* GeSe4Zn2 (space group No. 121): HSE formation energy -0.6 eV per atom
* Sc4SbS2 (space group Cmcm): r²SCAN surface energy of the lowest termination of the easiest face 0.79 J/m², work function of the lowest termination of the easiest face 3.34 eV
* tetragonal Mg2O4Ti: HSE (remark: without LO-TO splitting) highest zone-center phonon 743 cm⁻¹; vs experiment: Mg2O4Ti (alloy, Fd-3m): highest zone-centre phonon = 728 cm⁻¹ (Raman spectroscopy)
* Al8C3N4 (space group No. 166): r²SCAN formation energy -0.9 eV per atom
* MgPd5Te (space group No. 123): r²SCAN magnetic moment 0.0 μB per atom
* (116)-oriented chalcopyrite GeMgP2 surface: r²SCAN (remark: may be polar) surface energy 0.9 J/m²
* Cl4KSb (space group No. 13): vdW-DF3-opt2 volume 29 Å³ per atom
* Hf36P17SbSn18 (space group No. 164): r²SCAN density 10.26 g/cm³, energy above competing phases 76 meV/atom, cohesive energy 5.68 eV/atom, states at Fermi level 0.68 per eV per atom
* (11-22)-oriented B2Co3Y surface (space group No. 191), NM calculation: RPBE work function 3.7 eV
* (010)-oriented wolframite-type MgMoO4 surface: r2SCAN+U ionization energy 7.2 eV
* Ba2S4Ti (space group No. 62): HSE calculated least direct gap 2.95 eV
* O6Sc3Y (space group No. 11): DD-RSH-CAM with spin-orbit coupling calculated excess of the least direct gap over the band gap by DD-RSH-CAM 0.00 eV